Simulation summary

Within r²SCANh, KYNiCl$_6$ [P312, no. 149] is found to have a largest on-site spin moment of 1.640 μ_B.
Within r2SCAN, Pt$_4$CoAl$_5$ [P4/mmm, no. 123] is found to have a ΔH$_f$ of -0.9 eV per atom.
CrCo$_2$Ge [P4/mmm, no. 123] (external pressure of 6 GPa) was studied in r2SCAN, where its average volume per atom equals 11 Å^3/atom.
Au$_3$Mg [I4/mmm, no. 139] (under uniaxial strain of +1% in the [001] direction) was studied in r2SCAN, where its average volume per atom equals 17 Å^3/atom. When unstrained Au3Mg (Cmcm) is measured, the volume is 16.92 Å³/atom (diffraction).
Ag$_2$TiCl$_6$ [R$\bar{3}$, no. 148] was studied in rev-vdW-DF2, where its Debye temperature from elastic wave velocities equals 168.4 K.
Within PBEsol+DMFT, Ti$_2$Au$_3$ [Cmcm, no. 63] is found to have a calculated VBM–CBM gap of 0.0 eV.
Rb3KHg2Pb2 [Pm] was studied in r2SCAN, where its Hill shear modulus equals 6.12 GPa, its Hill Young's modulus E$_H$ equals 15.80 GPa, its Poisson's ratio from the Hill-averaged bulk and shear moduli equals 0.291, its v$_L$ (polycrystal) equals 1.945 km/s and its transverse wave speed c$_T$ in a polycrystalline solid equals 1.056 km/s.
Within HSE06, Hf2Nb3MoC4 [P3m1] is found to have a calculated VBM–CBM gap of 0.0 eV.
Sn$_2$NiF$_6$ [P$\bar{3}$, no. 147] (FM) was studied in r²SCAN+rVV10, where its ΔH$_f$ equals -2.3 eV per atom.
Within r2SCAN, Nb$_3$SnC [Cmcm, no. 63] is found to have a lattice parameter a of 3.307 Å, a cell length b of 11.44 Å, a length of lattice vector c of 8.623 Å, a volumetric mass density of 8.337 g cm⁻³ and a mean NN distance of 2.330 Å.
Ir5Ni [Cmmm] was studied in HSEsol, where its calculated VBM–CBM gap equals 0.0 eV.
CdHfNbC [P2/m, no. 10] was studied in MACE-MPA-0 (machine-learned potential) (remark: without LO-TO splitting), where its highest phonon wavenumber at q = 0 (without LO–TO splitting) equals 546 1/cm.